When cubic BaZrO3 (Pm-3m) is calculated with DFT-PBE, the K0 is 149 GPa.
We ran GW (G0W0 from PBE) on WSSe (P-6m2, no. 187) (remark: doubtful) and found that its calculated energy gap is 1.16 eV. In experiments on WSSe (P3m1), the optical gap is 1.84 eV (film, 1 layer, photoluminescence band centre).
We ran PW91 on fluorite-type SiO2 (Fm-3m) (remark: doubtful: it includes the strain energy of another functional's geometry) and found that its total energy with respect to the P6222 structure is 1219 meV/atom.
We ran PET-MAD-S 1.6 (machine-learned potential) on 4H-germanium (P63/mmc, no. 194) (under biaxial strain of -3% in the (10-10) plane) (remark: without LO-TO splitting) and found that its top zone-centre optical mode is 308 cm-1. When unstrained Ge (diamond type, Fd-3m) is measured, the highest zone-centre phonon is 301 cm⁻¹ (Raman scattering).
When Hf3S4Se2 (P-3m1, no. 164) is calculated with PBE+D3(BJ), the a is 3.642 angstrom, the lattice parameter c is 17.56 angstrom, the theoretical density is 6.762 g/cm³, the mean nearest-neighbor separation is 2.584 angstrom, the shortest Se–X distance (X in the first shell) is 2.653 angstrom and the distance from Se to its farthest first-shell neighbor is 2.653 angstrom.
When ordered GaSe0.25S0.75 (P3m1, no. 156) is calculated with PBE+D3(BJ), the volume per atom is 22.2 Å^3/atom.
When ordered NiGe0.5Si0.5 (Pmn21, no. 31) (uniaxial [001] strain of +0.75%) is calculated with vdW-DF-cx, the density of states N(E) averaged over approximately EF ± 0.2 eV is 0.299 states/eV per atom.
When Co5Fe (P-3m1, no. 164) is calculated with DFT-PBEsol, the magnetization M is 1.77 μ_B/atom.
When tin dioxide (P42/nmc, no. 137) is calculated with mBJ, the average electron effective mass is 0.25 m_0. When SnO2 (P42/mnm) is measured, the electron mass is 0.3 m_e (density-of-states).
We ran MACE-MPA-0 (machine-learned potential) on BAlAsSb (Pmm2, no. 25) (remark: doubtful: it relaxed to a cell whose proportions differ from the given one's by over 8%; without LO-TO splitting) and found that its top zone-centre optical mode is 414 cm-1.
We ran DFT-PBE on TaAg2SbO6 (R-3, no. 148) and found that its formation energy per atom is -1.46 eV/atom.
When Ni5Pd4Fe2Mn (Pmm2, no. 25) (under biaxial strain of -1% in the (001) plane) is calculated with DFT (LDA), the magnetization M is 1.15 μ_B/atom.
We ran DFT-r2SCAN on V4BiLiO12 (P-1, no. 2) (at p = 7.5 GPa) and found that its distance from Li to its farthest first-shell neighbor is 2.154 angstrom and its volume change is -7.099 %.
We ran revPBE on CrN (I4/mmm) and found that its magnetization M is 0.00 μ_B/atom.
When a sheet of ZrS2 is calculated with r²SCAN+rVV10, the VBM depth below vacuum is 6.81 eV.
We ran PET-OMat-S (machine-learned potential) on cubic perovskite magnesium metastannate and found that its volume per atom is 13.1 Å^3/atom.
We ran DFT-PBEsol on ordered CoGe0.5Si0.5 (P21/m, no. 11) and found that its volume per atom is 12.0 Å^3/atom.
When Cs2GeSe3 (C2/m) is calculated with DFT-r2SCAN, the average Ge-site bond length (4 nearest neighbors) is 2.376 angstrom.
When Mo4SeTe7 (P3m1) is calculated with DFT-PBE (remark: doubtful: it includes the strain energy of another functional's geometry), the formation energy per atom is -0.26 eV/atom.
We ran DFT-PBEsol on A15 niobium-tin (Pm-3n, no. 223) and found that its density of states N(E) averaged over approximately EF ± 0.2 eV is 1.420 states/eV per atom.
When ordered Ga0.5Al0.5N (P3m1, no. 156) (under biaxial strain of -3% in the (0001) plane) is calculated with DFT-PBEsol (remark: without LO-TO splitting), the top zone-centre optical mode is 852 cm-1.
When PtCoO2 (R-3m) (+1.5% biaxial strain in the (11-20) plane) is calculated with revPBE, the calculated energy gap is 0.00 eV. Measurements on unstrained PtCoO2 (delafossite 3R, R-3m) find a band gap of 0 eV (metallic, no gap).
When ZnCoCrSi (F-43m, no. 216) (at p = 6 GPa) is calculated with DFT-PBE, the density of states at the Fermi energy is 0.506 states/eV per atom, the mean carrier speed at the Fermi energy is 3.121 10⁵ m/s, the spin polarization near the Fermi level is 100 % and the largest local spin magnetic moment μ_spin is 2.199 μ_B.
We ran optB88-vdW on Li2HfWO6 (R3) and found that its mh* (harmonic average over directions) is 2.215 m_0.
We ran DFT-PBE on Fe2ReSi (Fm-3m, no. 225) and found that its calculated energy gap is 0.00 eV.
When a two-dimensional crystal of tungsten disulfide is calculated with DFT-HSE06, the E_vac − E_CBM is 3.80 eV.
We ran PW91 on Li2NbBiO6 (R3) (+3.6% biaxial strain in the (0001) plane) and found that its calculated energy gap is 1.24 eV.
When CoCs3Br5 (I4/mcm, no. 140) (opposite spins on successive (101) layers) is calculated with PBEsol+U, the magnetization M is 0.00 μ_B/atom.
When SnZr3Ge4 (P-43m) is calculated with DFT-r2SCAN, the formation energy per atom is 0.20 eV/atom.
We ran DFT-PBEsol on In2SbBi (R3m) (+0.8% biaxial strain in the (0001) plane) and found that its a is 4.720 angstrom, its lattice parameter c is 22.79 angstrom, its theoretical density is 6.349 g/cm³, its mean nearest-neighbor separation is 2.856 angstrom, its shortest Bi–X distance (X in the first shell) is 2.896 angstrom and its distance from Bi to its farthest first-shell neighbor is 2.906 angstrom.
When KNbH3 (Pm-3m) (+2% biaxial strain in the (111) plane) is calculated with DFT-r2SCAN, the total energy per atom referenced to zero strain is 3.487 meV/atom and the average in-plane stress (σxx + σyy)/2 (tensile > 0) is 2.784 GPa.
We ran DFT-PBEsol on cubic lanthanum oxide (under biaxial strain of +2.4% in the (111) plane, other dimensions fixed) and found that its static dielectric constant κ is 20.3. Experimentally, La2O3 (Ia-3) has a static permittivity of 16 (film, 9 nm, MOS capacitance at room temperature).